Simulation summary

* Rb2KCrO4 (P21): r²SCAN+U crystallographic density Dx 3.54 g/cm³, energy above the convex hull of competing phases 4 meV/atom
* Tl2BrCl (R-3m): G0W0 with spin-orbit coupling calculated bandgap 3.68 eV
* BaLu2Te4 (Cmcm): r²SCAN+rVV10 mean atomic volume 33.9 Å³/atom; vs measured: BaLu2Te4 (Pnma): volume = 33.78 Å³/atom (293 K, diffraction)
* KBaBi (P63/mmc): r²SCAN+rVV10 crystallographic density Dx 5.34 g/cm³, energy above the convex hull of competing phases -62 meV/atom, E_coh 2.84 eV atom⁻¹
* monoclinic Li4CoO3(O2) (#12): r²SCAN+U crystallographic density Dx 3.51 g/cm³, energy above the convex hull of competing phases 39 meV/atom
* monoclinic K4LiIO6 (#12): r2SCAN crystallographic density Dx 3.44 g/cm³, E_coh 3.35 eV atom⁻¹
* Sc2Fe4Co7 (R-3m): PBE highest magnetic moment on any atom 2.79 μ_B, magnetic polarization J 1.38 T, magnitude of the spin polarization at the Fermi level 68 %, magnetic energy difference ΔE = E_other − EFM (lowest-energy other order) 97 meV per magnetic atom
* tetragonal URe2Si2 (#139): r2SCAN (remark: the magnetic order is undecided) highest magnetic moment on any atom 2.19 μ_B, magnetic polarization J 0.30 T, magnitude of the spin polarization at the Fermi level 6 %, magnetic energy difference ΔE = E_other − EFM (lowest-energy other order) 1 meV per magnetic atom